DFT (LDA) gives arsenic replacing sulfur (site 6 of 7) in trigonal ordered ZnS0.875Se0.125 (P3m1) (1 in 21) a lattice parameter a of 3.771 Å, a c of 24.83 Å, a ⟨dNN⟩ (dopant site, 4-fold coordination) of 2.351 Å and a relative variation of the volume per atom of 0.481 %. DFT (PBEsol) gives B substituting for Si (next to 4 Ge) in Ge2Si3 (C2/m) (1 in 18) a lattice parameter a of 6.698 Å, a unit cell dimension b of 3.869 Å, a c of 15.91 Å, a ⟨dNN⟩ (dopant site, 4-fold coordination) of 2.117 Å and a relative variation of the volume per atom of -2.817 %. DFT (PBEsol) gives a sheet of HfSeTe a lattice parameter a of 3.793 Å and a vertical height h between the lowest and highest atoms of 3.346 Å. DFT (r2SCAN) predicts that tetragonal ZrGa3 (I4/mmm) has a lattice parameter a of 3.884 Å and a c of 9.114 Å. As measured, it has a = 3.971, c = 8.729 Å (diffraction).